ThMoTe2O9 (C2/c): theory against experiment

### Volume
| source | value | notes |
|---|---|---|
| r2SCAN | 15.01 Å³/atom | calculated |
| lab | 14.87 Å³/atom | 293 K, diffraction |